DFT-PBEsol predicts that Ni (under uniaxial strain of +1.6% in the [001] direction) has a calculated band gap of 0.00 eV. As measured, unstrained Ni (Fm-3m) has a band gap of 0 eV (a metal, no gap).
GFN1-xTB (tight binding) predicts that AlB3N4 in Pmm2 (at 1.5 GPa) (remark: doubtful: it relaxed to a cell whose proportions differ from the given one's by over 8%) has a calculated band gap of 0.55 eV.
DFT (LDA) gives HfZrN2 in P-6m2 (+1.5% biaxial strain in the (10-10) plane) a calculated band gap of 0.00 eV.
PBE0@PBE gives the hafnium molybdenum oxide HfMoO₅ in Pm (under uniaxial strain of +3% in the [100] direction) a calculated band gap of 3.23 eV.
GW (G0W0 from PBE) gives NaLiNb2O6 in R3 a calculated band gap of 4.62 eV.
PBE0@PBE predicts that NbCl₂Br₂ in Cm has a calculated band gap of 2.47 eV.
optB88-vdW predicts that IrRh2 in P-3m1 (-0.8% biaxial strain in the (0001) plane) has a calculated band gap of 0.00 eV.
DFT (LDA) gives SiO₂ in Ama2 a calculated band gap of 6.44 eV. Measurements on SiO2 (phase not stated) find a band gap of 9.2 eV.
DFT (LDA) gives Ga₂S₂Te in I4₁md (+3.6% (001) biaxial strain, out-of-plane dimension fixed) a calculated band gap of 1.85 eV.
GW (G0W0 from PBE) gives 4H-SiC ((0001) biaxial strain, ε = -1.5%) a calculated band gap of 2.95 eV. As measured, unstrained SiC (4H, P63mc) has a band gap of 3.25 eV (300 K).
DFT-PBE predicts that ordered Zr₀.₅Hf₀.₅O₂ in P4̄m2 (+2% (001) biaxial strain, out-of-plane dimension fixed) has a calculated band gap of 3.95 eV.
DFT-PBEsol predicts that Sr2FeBiO6 in Fm-3m (remark: not the ground state) has a calculated band gap of 0.00 eV.
DFT-PBEsol gives the manganese nickel nitride Mn₃NiN in Pm3̄m (under uniaxial strain of -1.5% in the [001] direction) a calculated band gap of 0.00 eV.
r2SCANh predicts that the sodium lutetium bismuth iodide NaLuBiI in P4/mmm has a calculated band gap of 0.61 eV.
DFT-r2SCAN gives Sn₂CO₆ in C222 a calculated band gap of 2.37 eV.
HSE03 gives the lutetium indium nitride Lu₃InN₄ in I4/mmm a calculated band gap of 1.63 eV.